Calculations on Pb3MoO6 (space group C2/m) with PBEsol yield a harmonic average of the effective mass of holes over crystal directions of 0.546 m0.
With optPBE-vdW, we obtain for Sc2AsSb (space group R-3m) (P2/m site ordering, fraction of unlike pairs = 50%) an electronic density of states near the Fermi level (within about 0.4 eV) of 0.209 states/eV per atom.
Calculations on a sheet of B2NP (keeping the B2NAs lattice) with PBEsol yield a frequency of the lowest Γ-point optical mode (negative values denote imaginary frequencies) of 206.4 cm-1.
Calculations on Mg3Cd2HgSe6 (space group P3m1) with r²SCAN yield a CBM effective mass of 0.14 m0.
With BLYP, we obtain for ZnInPSe (space group R3m) an elastic constant C13 of 22.68 GPa, an elastic constant C33 of 92.38 GPa, an elastic constant C44 of 21.48 GPa, a polycrystalline Poisson's ratio ν (Hill average) of 0.265, an aggregate compressional wave velocity V_P of 4.236 km s⁻¹ and a transverse elastic wave velocity in the polycrystal of 2.397 km s⁻¹.
Calculations on alpha-NiMoO4 with HSE06 yield a unit cell dimension a of 9.600 Å, a unit cell dimension b of 8.785 Å, a lattice constant c of 7.629 Å, a density ρ of 4.941 g/cm³, an average nearest-neighbour interatomic distance of 1.818 Å and a lattice angle β of the conventional cell of 114.0 deg. As measured, it has a = 9.592, b = 8.755, c = 7.655 Å (powder, X-ray diffraction, on the paper's own axes).
Calculations on Pt7Ge4 (space group Imm2) (keeping the Ni7Ge4 lattice) with r²SCAN yield an electronic density of states near the Fermi level (within about 0.4 eV) of 0.286 states/eV per atom.
Calculations on PtTi2Se2Te4 (space group P-6m2) with r2SCAN+rVV10 yield an electronic density of states near the Fermi level (within about 0.2 eV) of 0.591 states/eV per atom.
With PBEsol, we obtain for CuSn3 (space group Pm-3m) an enthalpy of formation of 0.20 eV atom⁻¹.
Calculations on AuS2Cl (space group C2221) with r2SCAN+D3(BJ) yield a volume per atom of 24.2 Å3/atom.
With r²SCAN, we obtain for RbCoO6Cl (space group P312) a magnetization M of 0.11 μ_B/atom.
Calculations on Sc6In2N (space group Fm-3m) with r²SCAN yield an electronic density of states near the Fermi level (within about 0.2 eV) of 0.991 states/eV per atom, a Hill shear modulus of 51.27 GPa, a VRH-averaged elastic modulus E of 126.9 GPa, an elastic constant C11 of 126.9 GPa, an elastic constant C12 of 57.23 GPa and an elastic constant C44 of 66.42 GPa.
Calculations on Mg3ZnGa2P2N8 (space group P1) with HSE06 yield a calculated direct band gap of 3.957 eV and a harmonic average of the effective mass of holes over crystal directions of 1.290 m0.
Calculations on karrooite (MgTi2O5) (space group Cmcm) (strained +5.4% in shear between [010] and [100]) with HSE06 yield a calculated direct band gap of 4.490 eV. As measured, unstrained MgTi2O5 (Cmcm) has a band gap of 3.6 eV (298 K).
Calculations on Al2NbVO8 (space group Pmma) (-1.2% equibiaxial strain in (001)) with PBEsol yield a volume per atom of 11.5 Å3/atom.
Calculations on CsPrS2 (space group R-3m) with PBEsol+U (remark: doubtful: the smearing may have much effect on the result) yield a highest spin moment of any atom of 1.918 μ_B.
With r²SCAN, we obtain for Hg3Zn4Te7 (space group R3m) (R3m site ordering, fraction of unlike pairs = 43%) an enthalpy of formation of -0.38 eV atom⁻¹.
Calculations on CaCrO2 (space group P4/mmm) with optB88-vdW (remark: not the ground state; doubtful) yield an electron spin polarization in an energy window around E_F of 75.14 %.
Calculations on BaCd2Al (space group Cmcm) (keeping the BaZn2Al lattice) with r²SCAN yield an electronic density of states near the Fermi level (within about 0.2 eV) of 0.437 states/eV per atom.
With MACE-MPA-0+D3(BJ) (machine-learned potential), we obtain for Be2Cl3I (space group Cm) an enthalpy of formation of -1.39 eV atom⁻¹.
Calculations on MnCo2Zn (space group R-3m) with PBEsol (remark: not the ground state; doubtful) yield an enthalpy of formation of 0.01 eV atom⁻¹.
With MACE-MPA-0 (machine-learned potential), we obtain for Al4CO4 (space group Cmc21) (under uniaxial strain of +1% in the [100] direction) a strain-induced change in total energy of 0.831 meV atom⁻¹ and a uniaxial tensile stress (negative in compression) of 2.115 GPa.
With BEEF-vdW, we obtain for MnP-type PdGe (space group Pnma) (-3.6% equibiaxial strain in (001)) an electronic density of states near the Fermi level (within about 0.2 eV) of 0.345 states/eV per atom, a strain-induced change in total energy of 19.68 meV atom⁻¹ and a ⟨σ_∥⟩ (tension positive) of -5.117 GPa.
With PBEsol, we obtain for Sr2OTe (space group P4/nmm) (P = 4 GPa) a volume per atom of 24.6 Å3/atom.